Relaxed structures from a DFT study of interstitial Pt in GaSb (F-43m)

They can include metastable forms and reference structures, such as a clean host or a free molecule. Learned potentials proposed many of the starting structures, and made any amorphous part.

A periodic cell (Ga27PtSb27, charge +4), relaxed in r2SCAN+rVV10:
55
Lattice="9.157 0 -9.157 0 9.157 -9.157 9.157 9.157 0" pbc="T T T"
Sb 13.724 13.719 -16.817
Sb 16.774 16.742 -16.793
Sb 10.735 10.697 -16.748
Ga 15.208 12.2 -15.284
Ga 9.18 12.203 -15.232
Sb 13.663 16.736 -13.933
Sb 13.725 10.626 -13.765
Sb 16.742 13.701 -13.772
Sb 10.677 7.585 -13.74
Sb 7.66 10.69 -13.676
Sb 10.686 13.739 -13.707
Ga 12.136 12.106 -12.278
Ga 6.16 6.126 -12.164
Ga 9.162 9.109 -12.227
Ga 15.227 9.141 -12.209
Ga 3.08 9.232 -12.151
Pt 12.918 15.941 -11.528
Sb 10.5 16.769 -10.763
Sb 10.683 4.559 -10.708
Sb 13.713 7.603 -10.701
Sb 10.647 10.622 -10.682
Sb 4.605 10.706 -10.654
Sb 16.776 10.654 -10.726
Sb 13.708 13.514 -10.738
Sb 7.593 13.722 -10.68
Sb 7.647 7.628 -10.647
Ga 12.191 3.069 -9.18
Ga 9.162 6.073 -9.192
Ga 15.234 6.114 -9.177
Ga 12.209 9.136 -9.188
Ga 6.109 9.17 -9.164
Ga 9.141 12.207 -9.208
Ga 6.201 3.036 -9.05
Ga 3.091 6.169 -9.12
Ga 9.134 0.098 -9.045
Sb 10.636 7.631 -7.683
Sb 10.67 13.712 -7.694
Sb 7.681 4.585 -7.584
Sb 4.617 7.64 -7.615
Sb 13.699 10.646 -7.643
Sb 7.627 10.698 -7.633
Ga 12.104 6.048 -6.216
Ga 6.192 0.089 -6.108
Ga 3.063 3.066 -6.117
Ga 6.083 6.079 -6.113
Ga 3.036 9.11 -6.104
Ga 9.124 9.142 -6.136
Ga 9.161 15.262 -6.116
Sb 4.562 4.563 -4.587
Sb 7.572 7.636 -4.618
Sb 10.662 10.635 -4.625
Ga 0.004 3.054 -3.053
Ga 6.085 3.074 -3.069
Ga 3.048 6.091 -3.069
Ga 9.038 6.067 -3.136

A periodic cell (Ga27PtSb27, charge +2), relaxed in r2SCAN+rVV10:
55
Lattice="9.157 0 -9.157 0 9.157 -9.157 9.157 9.157 0" pbc="T T T"
Sb 16.712 16.84 -16.865
Sb 10.621 10.72 -16.849
Sb 13.721 13.74 -16.799
Ga 9.164 6.285 -15.368
Ga 12.127 9.203 -15.354
Ga 12.208 15.265 -15.252
Sb 10.649 13.741 -13.754
Sb 16.962 13.735 -13.795
Sb 13.714 16.806 -13.754
Sb 10.689 7.661 -13.738
Sb 13.73 10.567 -13.741
Sb 7.617 10.678 -13.736
Pt 14.521 12.969 -12.967
Ga 15.221 15.3 -12.257
Ga 9.123 9.152 -12.218
Ga 12.145 12.273 -12.187
Sb 10.602 16.841 -10.76
Sb 10.703 4.584 -10.682
Sb 7.619 7.56 -10.695
Sb 13.713 7.611 -10.683
Sb 10.68 10.633 -10.688
Sb 4.58 10.679 -10.688
Sb 16.724 10.736 -10.745
Sb 7.614 13.71 -10.694
Sb 13.662 13.715 -10.53
Ga 2.957 6.279 -9.168
Ga 6.105 9.152 -9.189
Ga 18.245 9.224 -9.225
Ga 9.153 12.223 -9.17
Ga 6.106 3.051 -9.108
Ga 9.165 6.091 -9.15
Ga 12.22 9.158 -9.145
Sb 10.66 13.759 -7.662
Sb 7.622 4.587 -7.617
Sb 10.681 7.62 -7.632
Sb 4.577 7.658 -7.633
Sb 7.638 10.635 -7.635
Sb 13.708 10.692 -7.615
Ga 6.164 12.285 -6.17
Ga 6.083 0.036 -6.108
Ga 3.034 3.106 -6.123
Ga 9.13 3.063 -6.103
Ga 6.077 6.116 -6.112
Ga 9.171 9.157 -6.089
Sb 4.57 4.584 -4.585
Sb 7.625 7.614 -4.6
Sb 10.701 10.693 -4.603
Ga 3.05 0.038 -3.067
Ga 6.085 3.054 -3.069
Ga 3.044 6.116 -3.076
Ga 9.112 6.087 -3.071
Ga 0.054 3.05 -3.041
Ga 6.111 9.114 -3.041
Ga 3.063 3.065 -0.013
Ga 6.079 6.085 -0.032

A periodic cell (Ga27PtSb27, charge +2, net moment 2 μB), relaxed in r2SCAN+rVV10:
55
Lattice="9.157 0 -9.157 0 9.157 -9.157 9.157 9.157 0" pbc="T T T"
Sb 10.719 10.626 -16.835
Sb 13.733 13.726 -16.802
Sb 16.838 16.727 -16.838
Ga 12.21 9.155 -15.239
Ga 15.242 12.238 -15.243
Sb 13.752 16.958 -13.763
Sb 10.683 7.626 -13.723
Sb 7.656 10.682 -13.734
Sb 13.734 10.672 -13.738
Sb 10.53 13.697 -13.721
Sb 16.801 13.728 -13.738
Pt 12.977 14.481 -12.972
Ga 6.134 6.139 -12.258
Ga 12.2 6.109 -12.202
Ga 9.144 9.15 -12.203
Ga 15.235 9.157 -12.211
Ga 12.209 12.163 -12.19
Sb 10.682 4.571 -10.682
Sb 7.607 7.626 -10.659
Sb 13.723 7.625 -10.684
Sb 16.838 10.624 -10.726
Sb 4.595 10.695 -10.681
Sb 10.652 10.678 -10.655
Sb 7.607 13.723 -10.677
Sb 10.728 16.735 -10.721
Sb 13.723 13.689 -10.521
Ga 6.22 2.98 -9.154
Ga 9.156 6.113 -9.159
Ga 15.237 6.102 -9.171
Ga 9.202 18.261 -9.203
Ga 3.037 6.13 -9.089
Ga 6.091 9.183 -9.135
Ga 12.206 9.153 -9.143
Ga 9.139 12.242 -9.133
Sb 13.743 10.678 -7.652
Sb 7.638 4.582 -7.631
Sb 4.592 7.636 -7.606
Sb 10.656 7.627 -7.61
Sb 7.622 10.695 -7.618
Sb 10.685 13.722 -7.603
Ga 6.224 0.026 -6.213
Ga 9.158 2.983 -6.208
Ga 3.073 3.056 -6.101
Ga 0.018 6.101 -6.084
Ga 6.096 6.101 -6.094
Ga 12.262 6.147 -6.137
Ga 9.137 9.183 -6.084
Sb 4.575 4.574 -4.573
Sb 7.61 7.634 -4.587
Sb 10.687 10.694 -4.592
Ga 0.011 3.067 -3.057
Ga 6.104 3.06 -3.066
Ga 3.031 0.06 -3.026
Ga 9.094 6.133 -3.027
Ga 3.053 3.064 -0.011

A periodic cell (Ga27PtSb27), relaxed in r2SCAN+rVV10:
55
Lattice="9.157 0 -9.157 0 9.157 -9.157 9.157 9.157 0" pbc="T T T"
Sb 10.709 10.628 -16.832
Sb 13.711 13.747 -16.788
Sb 16.85 16.73 -16.848
Ga 15.363 18.294 -15.36
Ga 12.223 9.157 -15.238
Ga 15.231 12.247 -15.229
Sb 10.524 13.725 -13.784
Sb 13.767 16.917 -13.777
Sb 10.683 7.64 -13.721
Sb 7.631 10.661 -13.743
Sb 13.716 10.697 -13.713
Sb 16.793 13.75 -13.715
Pt 12.999 14.461 -12.99
Ga 9.161 3.062 -12.212
Ga 6.126 6.122 -12.188
Ga 12.201 6.102 -12.203
Ga 9.164 9.169 -12.194
Ga 15.239 9.156 -12.221
Ga 12.198 12.212 -12.181
Sb 10.673 4.585 -10.674
Sb 13.723 7.637 -10.684
Sb 7.619 7.657 -10.666
Sb 16.837 10.624 -10.709
Sb 4.582 10.701 -10.681
Sb 10.664 10.722 -10.663
Sb 7.606 13.733 -10.678
Sb 10.754 16.719 -10.75
Sb 13.801 13.728 -10.517
Ga 9.148 6.118 -9.152
Ga 15.231 6.092 -9.166
Ga 12.195 9.165 -9.165
Ga 9.231 18.236 -9.228
Ga 6.196 2.949 -9.134
Ga 3.059 6.106 -9.103
Ga 6.096 9.181 -9.138
Ga 9.135 12.236 -9.13
Sb 7.636 4.571 -7.633
Sb 4.587 7.643 -7.61
Sb 10.663 7.654 -7.623
Sb 7.608 10.713 -7.604
Sb 13.743 10.656 -7.63
Sb 10.687 13.73 -7.603
Ga 9.14 2.956 -6.189
Ga 3.074 3.045 -6.102
Ga 0.015 6.093 -6.078
Ga 6.107 6.096 -6.103
Ga 12.178 6.116 -6.124
Ga 9.143 9.18 -6.095
Sb 4.578 4.582 -4.573
Sb 7.613 7.645 -4.583
Sb 10.682 10.702 -4.58
Ga 3.065 0.04 -3.066
Ga 6.107 3.046 -3.067
Ga 9.104 6.109 -3.054
Ga 3.054 3.06 -0.005

A periodic cell (Ga27PtSb27, charge +1, net moment 1 μB), relaxed in r2SCAN+rVV10:
55
Lattice="9.157 0 -9.157 0 9.157 -9.157 9.157 9.157 0" pbc="T T T"
Sb 10.712 10.619 -16.831
Sb 13.716 13.733 -16.794
Sb 16.84 16.714 -16.838
Ga 6.213 9.151 -15.364
Ga 12.222 9.16 -15.235
Ga 15.232 12.251 -15.232
Sb 10.524 13.711 -13.767
Sb 13.761 16.92 -13.764
Sb 10.682 7.633 -13.719
Sb 7.636 10.658 -13.741
Sb 13.716 10.69 -13.714
Sb 16.797 13.733 -13.718
Pt 12.986 14.456 -12.978
Ga 6.13 6.13 -12.215
Ga 12.201 6.105 -12.202
Ga 9.16 9.167 -12.198
Ga 15.234 9.16 -12.22
Ga 12.191 12.199 -12.18
Sb 10.673 4.579 -10.673
Sb 7.609 7.643 -10.664
Sb 13.719 7.632 -10.681
Sb 16.836 10.616 -10.713
Sb 4.583 10.699 -10.682
Sb 10.654 10.704 -10.653
Sb 7.609 13.73 -10.691
Sb 10.742 16.722 -10.736
Sb 13.779 13.711 -10.519
Ga 9.152 6.124 -9.155
Ga 15.232 6.097 -9.174
Ga 12.198 9.166 -9.159
Ga 9.216 18.244 -9.214
Ga 6.206 2.959 -9.144
Ga 3.066 6.128 -9.102
Ga 6.098 9.192 -9.14
Ga 9.136 12.256 -9.134
Sb 7.637 4.567 -7.634
Sb 4.594 7.646 -7.603
Sb 10.661 7.641 -7.611
Sb 7.612 10.714 -7.61
Sb 13.745 10.654 -7.635
Sb 10.698 13.726 -7.607
Ga 9.148 2.965 -6.198
Ga 3.079 3.049 -6.104
Ga 0.022 6.095 -6.078
Ga 6.108 6.097 -6.105
Ga 12.209 6.129 -6.127
Ga 9.141 9.191 -6.097
Sb 4.578 4.579 -4.574
Sb 7.605 7.648 -4.59
Sb 10.684 10.698 -4.583
Ga 3.053 0.049 -3.053
Ga 0.01 3.063 -3.054
Ga 6.106 3.051 -3.072
Ga 9.103 6.134 -3.06
Ga 3.052 3.063 -0.009

A periodic cell (Ga27PtSb27, charge +3, net moment 1 μB), relaxed in r2SCAN+rVV10:
55
Lattice="9.157 0 -9.157 0 9.157 -9.157 9.157 9.157 0" pbc="T T T"
Sb 13.721 13.72 -16.825
Sb 16.777 16.75 -16.79
Sb 10.73 10.692 -16.75
Ga 15.21 12.202 -15.289
Ga 9.177 12.211 -15.237
Sb 13.702 16.745 -13.924
Sb 13.728 10.634 -13.764
Sb 16.751 13.687 -13.764
Sb 10.676 7.584 -13.744
Sb 7.666 10.689 -13.683
Sb 10.692 13.737 -13.716
Ga 12.151 12.123 -12.266
Ga 6.149 6.136 -12.205
Ga 9.166 9.11 -12.219
Ga 15.234 9.141 -12.213
Ga 3.069 9.209 -12.17
Pt 12.929 15.957 -11.502
Sb 10.677 4.553 -10.707
Sb 7.639 7.622 -10.664
Sb 13.714 7.607 -10.703
Sb 10.653 10.632 -10.685
Sb 4.593 10.689 -10.67
Sb 16.773 10.661 -10.716
Sb 13.713 13.541 -10.719
Sb 7.588 13.721 -10.689
Sb 10.499 16.766 -10.719
Ga 9.158 6.082 -9.189
Ga 15.237 6.117 -9.176
Ga 12.207 9.139 -9.182
Ga 6.106 9.164 -9.165
Ga 9.134 12.207 -9.207
Ga 9.127 0.106 -9.063
Ga 6.182 3.042 -9.074
Ga 3.051 6.164 -9.12
Sb 10.644 7.627 -7.678
Sb 10.67 13.695 -7.677
Sb 7.669 4.584 -7.596
Sb 4.603 7.631 -7.624
Sb 7.625 10.692 -7.638
Sb 13.708 10.656 -7.646
Ga 12.13 6.062 -6.2
Ga 6.183 0.101 -6.118
Ga 6.081 6.086 -6.111
Ga 3.043 9.112 -6.1
Ga 9.128 9.143 -6.133
Ga 12.208 12.207 -6.114
Ga 9.153 15.255 -6.117
Sb 4.56 4.558 -4.592
Sb 7.584 7.628 -4.613
Sb 10.67 10.626 -4.607
Ga 6.082 3.065 -3.068
Ga 3.046 6.086 -3.065
Ga 9.061 6.069 -3.119
Ga 9.156 12.201 -3.061
Ga 3.038 3.061 -0.024

A periodic cell (Ga27PtSb27, charge +1, net moment 1 μB), relaxed in r2SCAN+rVV10 with forces of up to 0.12 eV/Å left:
55
Lattice="9.157 0 -9.157 0 9.157 -9.157 9.157 9.157 0" pbc="T T T"
Ga 9.172 9.161 -18.279
Ga 15.266 15.29 -18.271
Sb 10.678 10.712 -16.772
Sb 13.742 13.753 -16.76
Sb 16.799 16.798 -16.756
Ga 12.195 9.214 -15.258
Ga 9.137 6.15 -15.191
Ga 15.255 12.226 -15.229
Ga 12.213 15.275 -15.24
Ga 15.253 18.298 -15.245
Sb 7.565 10.76 -13.77
Sb 13.739 10.673 -13.702
Sb 16.809 13.715 -13.693
Sb 10.695 13.751 -13.708
Sb 13.739 16.786 -13.708
Sb 10.64 7.69 -13.548
Ga 9.189 3.059 -12.159
Ga 6.115 6.119 -12.184
Ga 15.274 9.17 -12.172
Ga 9.05 9.323 -12.173
Ga 12.221 12.229 -12.186
Ga 9.184 15.286 -12.184
Ga 12.202 18.302 -12.194
Ga 12.215 6.14 -12.13
Sb 7.613 7.671 -10.672
Sb 10.685 10.716 -10.659
Sb 16.804 10.692 -10.651
Sb 4.52 10.765 -10.724
Sb 7.585 13.787 -10.708
Sb 10.696 16.798 -10.651
Sb 10.672 4.618 -10.637
Sb 13.749 7.659 -10.631
Sb 13.763 13.718 -10.639
Ga 3.112 6.157 -9.156
Ga 6.111 9.323 -9.238
Ga 9.07 12.23 -9.222
Ga 6.136 3.055 -9.105
Ga 12.195 3.102 -9.123
Ga 9.148 6.163 -9.131
Ga 12.201 9.179 -9.129
Sb 7.653 4.607 -7.609
Sb 4.749 7.686 -7.637
Sb 10.69 7.652 -7.602
Sb 7.631 10.716 -7.605
Sb 13.753 10.675 -7.608
Sb 10.673 13.599 -7.629
Pt 2.325 6.846 -6.808
Ga 3.069 3.01 -6.069
Ga 9.173 3.093 -6.088
Ga 6.167 6.132 -6.061
Ga 9.161 9.178 -6.09
Sb 4.514 4.665 -4.615
Sb 7.664 7.66 -4.533
Sb 10.684 10.676 -4.542
Ga 6.04 3.145 -3.096

A periodic cell (Ga64PtSb64, charge +2), relaxed in r2SCAN+rVV10:
129
Lattice="-12.2093 0 12.2093 0 12.2093 12.2093 -12.2093 12.2093 0" pbc="T T T"
Ga -6.097 6.099 0.051
Ga -3.061 0.043 3.021
Ga -9.16 6.136 3.042
Ga -12.221 9.185 3.035
Ga -6.105 3.055 3.063
Ga -3.053 6.11 3.062
Ga -6.116 9.166 3.051
Sb -4.582 4.582 4.58
Sb -7.636 7.642 4.578
Sb -10.692 10.689 4.568
Sb -13.747 13.75 4.57
Ga -15.238 9.316 6.017
Ga -6.123 0.05 6.099
Ga -9.172 3.092 6.09
Ga -3.058 3.066 6.105
Ga -12.216 6.137 6.1
Ga -6.108 6.116 6.1
Ga -0.033 6.125 6.102
Ga -9.165 9.173 6.098
Ga -12.204 12.24 6.083
Ga -6.117 12.219 6.101
Sb -7.637 4.591 7.625
Sb -10.683 7.642 7.625
Sb -4.583 7.639 7.625
Sb -13.721 10.72 7.634
Sb -7.635 10.688 7.626
Sb -16.791 13.742 7.633
Sb -10.681 13.749 7.619
Sb -13.742 16.791 7.631
Ga -9.165 0.05 9.138
Ga -6.111 3.069 9.148
Ga -12.209 9.167 9.144
Ga -0.035 9.165 9.136
Ga -9.162 12.219 9.141
Ga -12.221 15.26 9.142
Ga -12.199 3.056 9.157
Ga -15.207 6.098 9.169
Ga -9.162 6.116 9.153
Ga -3.062 6.113 9.15
Ga -6.109 9.164 9.153
Ga -15.282 12.213 9.158
Ga -3.052 12.206 9.164
Ga -6.088 15.221 9.176
Ga -9.217 18.365 9.187
Sb -10.681 4.582 10.68
Sb -13.71 7.634 10.69
Sb -7.636 7.637 10.68
Sb -16.793 10.635 10.681
Sb -10.695 10.698 10.671
Sb -4.581 10.68 10.683
Sb -19.839 13.743 10.678
Sb -13.749 13.734 10.682
Sb -7.635 13.711 10.693
Sb -10.676 16.749 10.681
Sb -16.793 16.794 10.678
Sb -13.741 19.84 10.676
Ga -12.243 0.044 12.202
Ga -9.157 3.065 12.205
Ga -12.197 6.11 12.213
Ga -6.109 6.112 12.202
Ga -15.249 9.139 12.218
Ga -9.164 9.175 12.193
Ga -3.056 9.158 12.204
Ga -21.446 9.315 12.224
Ga -18.312 12.215 12.19
Ga -12.217 12.219 12.205
Ga -6.1 12.207 12.211
Ga -15.263 15.28 12.202
Ga -9.137 15.258 12.221
Ga -12.201 18.33 12.189
Sb -13.754 4.594 13.717
Sb -10.685 7.647 13.724
Sb -19.835 10.718 13.747
Sb -13.737 10.685 13.734
Sb -7.645 10.697 13.724
Sb -22.901 13.75 13.725
Sb -16.785 13.736 13.718
Sb -10.692 13.737 13.736
Sb -4.589 13.765 13.711
Sb -19.84 16.791 13.73
Sb -13.739 16.798 13.731
Sb -16.792 19.841 13.73
Sb -10.684 19.857 13.712
Sb -13.751 22.906 13.721
Sb -16.783 7.635 13.756
Sb -7.635 16.781 13.761
Ga -12.236 3.067 15.235
Ga -9.156 6.125 15.233
Ga -6.123 9.165 15.228
Ga -18.323 15.26 15.246
Ga -12.211 9.165 15.262
Ga -21.385 12.237 15.262
Ga -15.265 12.221 15.253
Ga -9.166 12.215 15.263
Ga -12.213 15.281 15.257
Ga -15.28 18.329 15.269
Sb -22.938 16.837 16.743
Sb -16.841 22.949 16.735
Sb -13.753 7.649 16.784
Sb -16.801 10.699 16.774
Sb -10.684 10.68 16.789
Sb -19.848 13.746 16.784
Sb -13.734 13.737 16.779
Sb -7.655 13.756 16.781
Sb -16.788 16.749 16.797
Sb -10.699 16.821 16.77
Sb -19.846 19.852 16.76
Sb -13.754 19.857 16.782
Ga -21.442 15.29 18.228
Ga -15.282 9.177 18.307
Ga -12.21 12.215 18.307
Ga -15.245 15.258 18.335
Ga -18.267 18.373 18.255
Ga -21.358 21.364 18.318
Sb -13.75 10.697 19.825
Sb -16.777 13.713 19.837
Sb -10.69 13.757 19.816
Sb -19.846 16.665 19.837
Sb -13.707 16.784 19.836
Sb -16.613 19.845 19.777
Sb -22.921 19.853 19.827
Sb -19.857 22.928 19.823
Pt -19.075 19.103 20.597
Ga -18.341 21.414 21.333
Sb -22.948 22.949 22.839
Sb -13.76 13.765 22.88
Sb -16.82 16.826 22.861
Sb -19.909 19.836 23.057
Ga -15.292 15.307 24.387

A periodic cell (Ga64PtSb64, charge +1, net moment 1 μB), relaxed in r2SCAN+rVV10:
129
Lattice="-12.2093 0 12.2093 0 12.2093 12.2093 -12.2093 12.2093 0" pbc="T T T"
Ga -6.003 6.009 0.014
Ga -9.152 9.175 0.044
Ga -9.138 6.104 3.043
Ga -6.099 9.144 3.045
Ga -12.21 9.158 3.066
Ga -9.154 12.221 3.073
Sb -4.569 4.564 4.568
Sb -7.624 7.627 4.578
Sb -10.68 10.681 4.584
Sb -13.726 13.715 4.562
Ga -6 0.014 6
Ga -0.01 6.01 6.005
Ga -9.139 3.044 6.099
Ga -12.188 6.093 6.097
Ga -6.093 6.097 6.095
Ga -15.23 9.136 6.106
Ga -3.045 9.146 6.101
Ga -9.151 9.153 6.104
Ga -12.206 12.206 6.106
Ga -15.248 15.246 6.087
Ga -9.143 15.245 6.112
Sb -7.623 4.576 7.623
Sb -10.677 7.625 7.627
Sb -4.579 7.628 7.626
Sb -13.729 10.676 7.632
Sb -7.626 10.679 7.627
Sb -16.771 13.723 7.624
Sb -10.68 13.728 7.631
Sb -13.734 16.77 7.621
Ga -6.098 3.045 9.14
Ga -15.239 6.101 9.142
Ga -3.043 6.105 9.141
Ga -18.282 9.174 9.144
Ga -6.11 15.245 9.144
Ga -9.153 0.046 9.153
Ga -12.21 3.062 9.152
Ga -9.15 6.1 9.151
Ga -12.203 9.149 9.155
Ga -6.103 9.154 9.152
Ga -0.043 9.176 9.155
Ga -15.256 12.201 9.159
Ga -9.153 12.204 9.154
Ga -3.071 12.22 9.155
Ga -12.202 15.261 9.154
Ga -9.172 18.285 9.174
Sb -10.681 4.579 10.68
Sb -13.733 7.625 10.68
Sb -7.627 7.625 10.677
Sb -16.802 10.69 10.7
Sb -10.68 10.677 10.68
Sb -4.584 10.682 10.68
Sb -13.734 13.735 10.687
Sb -7.63 13.729 10.68
Sb -19.838 13.753 10.69
Sb -16.777 16.779 10.662
Sb -10.703 16.795 10.706
Sb -13.755 19.846 10.688
Ga -9.153 3.063 12.21
Ga -12.206 6.103 12.206
Ga -6.097 6.094 12.19
Ga -15.257 9.155 12.203
Ga -9.154 9.15 12.204
Ga -3.067 9.158 12.211
Ga -18.326 12.225 12.223
Ga -12.205 12.207 12.206
Ga -6.106 12.206 12.206
Ga -15.258 15.268 12.208
Ga -9.154 15.26 12.204
Ga -12.22 18.344 12.221
Sb -13.724 4.559 13.725
Sb -16.77 7.618 13.735
Sb -10.681 7.625 13.732
Sb -13.734 10.683 13.735
Sb -7.632 10.678 13.73
Sb -22.875 13.706 13.709
Sb -16.785 13.744 13.742
Sb -10.686 13.734 13.735
Sb -4.561 13.715 13.726
Sb -19.828 16.787 13.726
Sb -13.738 16.795 13.739
Sb -7.618 16.768 13.734
Sb -16.788 19.82 13.724
Sb -13.706 22.873 13.707
Sb -19.841 10.7 13.764
Sb -10.685 19.846 13.756
Ga -9.143 6.102 15.239
Ga -6.108 9.138 15.232
Ga -24.408 15.224 15.227
Ga -6.086 15.244 15.248
Ga -15.229 24.397 15.229
Ga -15.247 6.088 15.251
Ga -12.204 9.155 15.258
Ga -15.261 12.21 15.261
Ga -9.159 12.2 15.258
Ga -18.312 15.273 15.271
Ga -12.208 15.267 15.258
Ga -15.272 18.312 15.272
Sb -22.856 16.734 16.738
Sb -16.742 22.837 16.743
Sb -13.732 7.619 16.775
Sb -16.781 10.667 16.782
Sb -10.701 10.691 16.801
Sb -19.829 13.734 16.795
Sb -13.741 13.744 16.785
Sb -7.624 13.723 16.771
Sb -16.807 16.803 16.807
Sb -10.66 16.777 16.776
Sb -19.843 19.84 16.77
Sb -13.721 19.819 16.787
Ga -9.149 9.172 18.282
Ga -18.307 12.199 18.308
Ga -12.223 12.225 18.325
Ga -15.271 15.273 18.312
Ga -18.341 18.337 18.341
Sb -13.762 10.7 19.842
Sb -16.794 13.734 19.829
Sb -10.69 13.752 19.837
Sb -13.725 16.786 19.827
Sb -23.049 19.81 19.806
Sb -16.768 19.84 19.841
Sb -19.806 23.033 19.8
Sb -19.85 16.77 19.852
Pt -20.582 20.553 20.587
Sb -13.706 13.704 22.876
Sb -16.737 16.734 22.858
Sb -22.85 22.86 22.853
Sb -19.803 19.807 23.053
Ga -15.225 15.223 24.408
Ga -24.376 24.379 24.378

A periodic cell (Ga64PtSb64), relaxed in r2SCAN+rVV10:
129
Lattice="-12.2093 0 12.2093 0 12.2093 12.2093 -12.2093 12.2093 0" pbc="T T T"
Ga -6.008 6 0.011
Ga -9.154 9.155 0.044
Ga -9.141 6.093 3.046
Ga -6.098 9.139 3.046
Ga -12.203 15.227 3.022
Ga -12.207 9.149 3.059
Ga -9.154 12.207 3.059
Sb -4.57 4.566 4.57
Sb -7.624 7.621 4.576
Sb -10.68 10.677 4.581
Sb -13.726 13.72 4.57
Ga -0.009 6.003 6.009
Ga -6.096 6.093 6.096
Ga -15.237 9.131 6.108
Ga -9.151 9.148 6.102
Ga -3.047 9.14 6.098
Ga -12.205 12.202 6.107
Ga -6.096 12.193 6.096
Ga -15.255 15.247 6.094
Ga -9.139 15.237 6.11
Sb -7.623 4.57 7.622
Sb -10.678 7.623 7.626
Sb -4.577 7.622 7.625
Sb -13.732 10.677 7.632
Sb -7.628 10.677 7.627
Sb -16.776 13.721 7.615
Sb -10.684 13.731 7.634
Sb -13.729 16.769 7.617
Ga -6.098 3.039 9.139
Ga -15.238 6.107 9.139
Ga -9.15 6.097 9.149
Ga -3.047 6.093 9.14
Ga -6.11 15.237 9.139
Ga -9.156 0.032 9.155
Ga -6.103 9.149 9.151
Ga -18.287 9.161 9.171
Ga -12.204 9.15 9.154
Ga -0.044 9.156 9.155
Ga -15.261 12.202 9.157
Ga -9.155 12.203 9.154
Ga -3.06 12.207 9.154
Ga -12.202 15.265 9.161
Ga -9.165 18.286 9.171
Sb -10.679 4.576 10.678
Sb -13.732 7.631 10.682
Sb -7.628 7.623 10.677
Sb -16.799 10.694 10.692
Sb -10.681 10.678 10.68
Sb -4.582 10.677 10.68
Sb -19.835 13.745 10.683
Sb -13.731 13.73 10.679
Sb -7.635 13.731 10.682
Sb -16.778 16.771 10.666
Sb -10.698 16.809 10.696
Sb -13.755 19.831 10.683
Ga -9.153 3.052 12.206
Ga -12.204 6.103 12.203
Ga -9.155 9.15 12.203
Ga -3.06 9.15 12.207
Ga -15.266 9.157 12.201
Ga -18.324 12.217 12.218
Ga -12.207 12.205 12.206
Ga -6.108 12.202 12.204
Ga -15.257 15.255 12.206
Ga -9.163 15.265 12.199
Ga -18.307 18.298 12.19
Ga -12.225 18.329 12.223
Sb -13.725 4.568 13.724
Sb -16.774 7.615 13.728
Sb -10.684 7.63 13.731
Sb -13.733 10.679 13.729
Sb -7.633 10.677 13.732
Sb -22.883 13.706 13.709
Sb -16.785 13.736 13.736
Sb -10.681 13.731 13.729
Sb -4.57 13.719 13.725
Sb -19.832 16.78 13.724
Sb -13.739 16.783 13.738
Sb -7.619 16.767 13.729
Sb -16.784 19.823 13.721
Sb -13.708 22.875 13.709
Sb -19.833 10.687 13.754
Sb -10.684 19.831 13.752
Ga -9.141 6.106 15.238
Ga -6.11 9.131 15.237
Ga -15.23 24.403 15.229
Ga -15.254 6.092 15.253
Ga -12.205 9.157 15.262
Ga -15.258 12.206 15.256
Ga -9.158 12.203 15.26
Ga -6.094 15.247 15.254
Ga -18.309 15.265 15.266
Ga -12.208 15.255 15.257
Ga -15.268 18.306 15.267
Sb -22.848 16.734 16.737
Sb -16.735 22.837 16.734
Sb -13.729 7.615 16.774
Sb -16.777 10.667 16.776
Sb -10.695 10.695 16.795
Sb -19.83 13.724 16.783
Sb -13.738 13.736 16.784
Sb -7.615 13.721 16.775
Sb -16.803 16.8 16.801
Sb -10.666 16.77 16.776
Sb -19.849 19.842 16.775
Sb -13.722 19.823 16.783
Ga -18.217 24.41 18.217
Ga -9.177 9.16 18.286
Ga -12.219 12.217 18.323
Ga -9.14 15.248 18.307
Ga -15.268 15.266 18.307
Ga -18.338 18.334 18.336
Ga -12.19 18.298 18.305
Sb -13.755 10.688 19.833
Sb -16.783 13.725 19.83
Sb -10.684 13.746 19.835
Sb -19.846 16.773 19.846
Sb -13.726 16.78 19.83
Sb -23.046 19.809 19.797
Sb -16.776 19.841 19.845
Sb -19.811 23.027 19.803
Pt -20.566 20.542 20.57
Ga -12.208 15.262 21.362
Sb -16.737 16.734 22.847
Sb -22.844 22.837 22.845
Sb -13.709 13.705 22.882
Sb -19.793 19.809 23.048
Ga -15.231 15.226 24.411
Ga -24.371 24.366 24.371

A periodic cell (Ga27PtSb27), relaxed in r2SCAN+rVV10 with forces of up to 0.21 eV/Å left:
55
Lattice="9.157 0 -9.157 0 9.157 -9.157 9.157 9.157 0" pbc="T T T"
Sb 10.608 10.702 -16.872
Sb 13.655 13.729 -16.875
Sb 16.808 16.749 -16.8
Ga 9.133 12.18 -15.252
Ga 12.197 15.237 -15.263
Ga 15.291 18.248 -15.24
Sb 16.746 13.536 -13.896
Sb 13.681 10.636 -13.766
Sb 10.791 7.642 -13.743
Sb 7.65 10.631 -13.723
Sb 10.685 13.696 -13.744
Sb 13.726 16.744 -13.74
Pt 8.344 6.764 -12.918
Ga 9.173 9.138 -12.162
Ga 6.124 12.176 -12.233
Ga 12.217 12.18 -12.207
Ga 9.141 15.212 -12.234
Ga 15.235 15.212 -12.221
Sb 10.578 4.604 -10.789
Sb 4.493 10.703 -10.765
Sb 13.75 7.594 -10.687
Sb 16.768 10.64 -10.726
Sb 10.713 10.656 -10.661
Sb 7.633 13.695 -10.687
Sb 13.781 13.678 -10.687
Sb 10.67 16.733 -10.709
Sb 7.608 7.69 -10.523
Ga 12.106 3.081 -9.265
Ga 5.953 9.225 -9.17
Ga 9.165 12.179 -9.151
Ga 6.122 15.232 -9.166
Ga 12.22 15.211 -9.2
Ga 9.143 6.082 -9.13
Ga 12.231 9.112 -9.146
Ga 15.288 12.148 -9.147
Sb 4.528 7.609 -7.651
Sb 7.589 10.651 -7.676
Sb 7.619 4.55 -7.622
Sb 10.683 7.602 -7.629
Sb 13.769 10.624 -7.618
Sb 10.724 13.691 -7.641
Ga 2.994 9.206 -6.216
Ga 5.948 12.126 -6.235
Ga 6.081 6.091 -6.129
Ga 9.122 9.126 -6.143
Ga 12.234 12.153 -6.111
Ga 9.18 15.21 -6.14
Sb 4.596 4.539 -4.596
Sb 7.619 7.597 -4.602
Sb 10.678 10.627 -4.622
Ga 3.091 6.065 -3.064
Ga 6.08 9.118 -3.091
Ga 12.174 9.093 -3.096
Ga 9.12 12.137 -3.131
Ga 9.126 9.104 -0.053
